Simulation summary

Hf2LaKO6 [I-42m, tetragonal] by r²SCAN+D3(BJ) -> mean atomic volume 13.5 Å³ per atom
AlCuAgNi [F-43m, cubic] by GGA-PBE -> mean atomic volume 13.7 Å³ per atom
In2GaAlN4 [Pc] by PET-OMat-S+D3(BJ) (machine-learned potential) -> mean atomic volume 13.1 Å³ per atom
NbTi3Si2Ge2 [Pmmm] by GGA-PBE -> mean atomic volume 15.8 Å³ per atom
FePtNi6 [Pmm2], -0.5% biaxial strain in the (001) plane by EAM (force field) -> mean atomic volume 11.1 Å³ per atom
ordered Mg0.25Cd0.25Zn0.5S [P3m1, trigonal] by GGA-PBE -> mean atomic volume 22.3 Å³ per atom
klockmannite CuSe [P63/mmc] by revTPSS -> mean atomic volume 19.7 Å³ per atom; vs measured: volume = 19.31 Å³/atom (diffraction)
InGaTe2 [I4/mcm], +3.6% biaxial strain in the (001) plane by CHGNet 0.3.0 (machine-learned potential) -> mean atomic volume 33.0 Å³ per atom